Sc2PbSnO6 in R3, #146
functional: PBEsol
unit-cell edge length a: 5.535 Å
length of lattice vector c: 14.67 Å
density ρ: 6.550 g/cc
average nearest-neighbor distance: 2.098 Å
shortest Sc–X distance (X in the first shell): 2.035 Å
largest Sc–ligand distance in the first coordination shell: 2.230 Å

Zr3CN2 in P-3m1
functional: PBEsol
unit-cell edge length a: 3.254 Å
length of lattice vector c: 7.943 Å
density ρ: 7.150 g/cc
average nearest-neighbor distance: 2.284 Å
shortest Zr–X distance (X in the first shell): 2.275 Å
largest Zr–ligand distance in the first coordination shell: 2.328 Å

CFTSe (Cu2FeSnSe4) in I-42m, #121, -1% uniaxial strain parallel to [110]
functional: PBEsol
unit-cell edge length a: 5.645 Å
length of lattice vector c: 11.16 Å
density ρ: 5.769 g/cc
average nearest-neighbor distance: 2.400 Å
shortest Sn–X distance (X in the first shell): 2.632 Å
largest Sn–ligand distance in the first coordination shell: 2.639 Å
experimental value: unstrained Cu2FeSnSe4 (stannite, I-42m): a = 5.664, c = 11.33 Å (300 K); unstrained Cu2FeSnSe4 (tetragonal, I-42m): density 5.6 g/cm³

AlBN2 in P3m1
functional: PBEsol
unit-cell edge length a: 2.851 Å
length of lattice vector c: 4.665 Å
density ρ: 3.327 g/cc
average nearest-neighbor distance: 1.641 Å
shortest Al–X distance (X in the first shell): 1.800 Å
largest Al–ligand distance in the first coordination shell: 1.891 Å

Ga2AsP in Cm, #8
functional: PBEsol
unit-cell edge length a: 6.769 Å
lattice parameter b: 11.72 Å
length of lattice vector c: 6.441 Å
density ρ: 4.782 g/cc
average nearest-neighbor distance: 2.376 Å
β angle of the conventional unit cell: 90.00 °

HfGe4SiN8 in C2/m, #12
functional: PBEsol
unit-cell edge length a: 10.23 Å
lattice parameter b: 5.874 Å
length of lattice vector c: 5.910 Å
density ρ: 6.978 g/cc
average nearest-neighbor distance: 1.927 Å
β angle of the conventional unit cell: 125.3 °

Si6C5Ge in Cm, #8, -1.6% uniaxial strain parallel to [001]
functional: PBEsol
unit-cell edge length a: 14.25 Å
lattice parameter b: 3.125 Å
length of lattice vector c: 6.386 Å
density ρ: 3.608 g/cc
average nearest-neighbor distance: 1.919 Å
shortest C–X distance (X in the first shell): 1.867 Å

In3GaAl2Sb6 in Cm, -0.8% biaxial strain in the (100) plane
functional: PBEsol
unit-cell edge length a: 14.91 Å
lattice parameter b: 4.449 Å
length of lattice vector c: 12.55 Å
density ρ: 5.274 g/cc
average nearest-neighbor distance: 2.692 Å
shortest Ga–X distance (X in the first shell): 2.643 Å

tetragonal tungsten trioxide in P4/ncc, #130
functional: PBEsol
unit-cell edge length a: 5.272 Å
length of lattice vector c: 7.833 Å
density ρ: 7.073 g/cc
average nearest-neighbor distance: 1.837 Å
shortest O–X distance (X in the first shell): 1.772 Å
largest O–ligand distance in the first coordination shell: 1.902 Å
experimental value: a = 5.288, c = 7.863 Å (diffraction); WO3 (P21/c): density 7.16 g/cm³ (specific gravity)

In5PAs4 in I-4m2, #119, +3% uniaxial strain parallel to [110]
functional: r2SCAN
unit-cell edge length a: 4.338 Å
length of lattice vector c: 29.98 Å
density ρ: 5.330 g/cc
average nearest-neighbor distance: 2.631 Å
shortest As–X distance (X in the first shell): 2.647 Å
largest As–ligand distance in the first coordination shell: 2.649 Å

MgSiSe3 in Cm, #8, at 1.5 GPa
functional: rVV10
unit-cell edge length a: 14.28 Å
lattice parameter b: 3.624 Å
length of lattice vector c: 9.331 Å
density ρ: 3.986 g/cc
average nearest-neighbor distance: 2.419 Å

wurtzite indium antimonide in P63mc, #186
functional: PBE
unit-cell edge length a: 4.681 Å
length of lattice vector c: 7.703 Å
density ρ: 5.375 g/cc
average nearest-neighbor distance: 2.871 Å
shortest Sb–X distance (X in the first shell): 2.871 Å
largest Sb–ligand distance in the first coordination shell: 2.881 Å
experimental value: InSb (F-43m): density 5.78 g/cm³ (300 K); InSb (P63mc): a = 4.571, c = 7.522 Å (nanostructure, X-ray diffraction)

PrMn2C2 in Fddd, #70
functional: PBE
unit-cell edge length a: 6.165 Å
lattice parameter b: 8.571 Å
length of lattice vector c: 9.240 Å

HfZrMn4 in P63mc, #186, ISPIN = 1
functional: PBEsol
unit-cell edge length a: 4.843 Å
length of lattice vector c: 8.034 Å
density ρ: 9.963 g/cc
average nearest-neighbor distance: 2.540 Å

Ti3Cr7Si6 in P-62m, #189
functional: PBE
unit-cell edge length a: 7.108 Å
length of lattice vector c: 4.740 Å

Mo4S4SeTe3 in Cm, #8, biaxially strained by -1.6% in the (100) plane
functional: PBE+D3(BJ)
unit-cell edge length a: 26.61 Å
lattice parameter b: 3.236 Å
length of lattice vector c: 5.589 Å
density ρ: 6.870 g/cc
average nearest-neighbor distance: 2.482 Å
shortest Te–X distance (X in the first shell): 2.682 Å